First-principles data

With SCAN, we obtain for Pt$_4$S$_3$Se$_3$Te$_2$ (Pm) a density of states within about 0.4 eV of the Fermi level of 0.194 states/eV per atom.
Calculations on Pt$_4$GeV (P$\bar{6}$m2) (-2.4% biaxial strain in the (0001) plane) with AM05 yield a net magnetic moment of 0.2 μB/atom.
Calculations on HfMoN$_2$ (P$\bar{3}$m1) with rev-vdW-DF2 yield a mean Fermi velocity of 3.713 10⁵ m/s.
Calculations on CsPbCl2Br (P4/mmm) with GGA-PBE (remark: without LO-TO splitting) yield a highest zone-center phonon frequency of 106 cm-1.
Calculations on Na$_2$Hg$_2$CSe (P$\bar{6}$m2) with r²SCAN yield a density of states within about 0.2 eV of the Fermi level of 0.203 states/eV per atom.
With MACE-MPA-0 (machine-learned potential), we obtain for Fe$_2$PtNi (Cmmm) a volume of 13 Å³/atom.
Calculations on WReO6 (P4/mmm) (-3% biaxial strain in the (110) plane) with GGA-PBE yield a calculated band gap of 0.0 eV.
With HSE06@PBE, we obtain for β-GaAlO3 (C2/m) (+1.2% biaxial strain in the (010) plane) a calculated band gap of 4.7 eV. When GaAlO3 (alloy, R-3c) is measured, the band gap is 6.45 eV (film, XPS energy-loss onset).
With GGA-PBE, we obtain for LiTaO$_3$ (Cmcm) a calculated smallest direct gap of 3.833 eV. Measurements on LiTaO3 (R3c) find a smallest direct gap of 4.9 eV (298 K).
Calculations on AuAgSn3 (C2) (+1.5% uniaxial strain along [100]) with r²SCAN yield a calculated band gap of 0.0 eV.
Calculations on ordered Ge$_{0.375}$Si$_{0.625}$ (Amm2) (-0.8% uniaxial strain along [010]) with LDA yield a volume of 20 Å³/atom.
Calculations on ordered Ge$_{0.75}$Si$_{0.25}$ (R$\bar{3}$m) with PET-MAD-S 1.6 (machine-learned potential) yield a volume of 22 Å³/atom.
Calculations on S (Pm$\bar{3}$m) (+1% uniaxial strain along [111]) with TPSS (remark: doubtful: the k-mesh, or the interpolation on it, may be too coarse) yield a volume of 17 Å³/atom. Experimentally, unstrained S (Fddd) has a volume of 25.76 Å³/atom (298 K, diffraction).
Calculations on WSSe (P$\bar{3}$m1) (+1.5% uniaxial strain along [11-20]) with optB88-vdW yield an energy relative to the unstrained cell of 2.697 meV/atom and a uniaxial stress, positive in tension of 2.818 GPa.
With HSE06@PBE, we obtain for ordered WS$_{0.25}$Se$_{1.75}$ (P3m1) (+3.6% uniaxial strain along [1-100]) a calculated smallest direct gap of 1.356 eV.
With PBE+D3(BJ), we obtain for MoSSe (P$\bar{3}$m1) an elastic constant C33 of 65.74 GPa, an elastic constant C44 of 20.98 GPa and a Poisson's ratio (Hill average) of 0.207.
With optB88-vdW, we obtain for Cd$_2$Ti$_2$P$_3$Cl$_3$ (C2/m) a calculated smallest direct gap of 0.615 eV.
With PET-MAD-S 1.6+D3(BJ) (machine-learned potential), we obtain for CuPt-ordered InP$_{0.5}$As$_{0.5}$ (+0.5% uniaxial strain along [0001]) a volume of 27 Å³/atom.
Calculations on CdZrN$_2$ (R$\bar{3}$m) with GGA-PBE yield a density of 7.313 g/cm³, a mean distance to the nearest neighbour of 2.304 Å, a lattice constant a of 3.339 Å, a lattice constant c of 16.34 Å and a mean distance from the Cd site to its 6 nearest neighbours of 2.492 Å.
With MACE-MPA-0 (machine-learned potential), we obtain for TaVC (P3m1) a volume of 13 Å³/atom.
With PET-MAD-S 1.6 (machine-learned potential), we obtain for TiMoN (I$\bar{4}$m2) (+2% uniaxial strain along [001]) a volume of 12 Å³/atom.
Calculations on Sn (Pm$\bar{3}$m) with r²SCAN yield a volume of 29 Å³/atom. As measured, Sn (I41/amd) has a volume of 27.05 Å³/atom (diffraction).
With LDA, we obtain for B$_2$NP (R3m) (+3% biaxial strain in the (0001) plane) (remark: without LO-TO splitting) a highest zone-center phonon frequency of 994 cm-1.
Calculations on MgCd4O5 (P63mc) with GGA-PBEsol yield a density of 5.954 g/cm³, a mean distance to the nearest neighbour of 2.126 Å, a lattice constant a of 3.532 Å, a lattice constant c of 28.60 Å and a mean distance from the Cd site to its 4 nearest neighbours of 2.184 Å.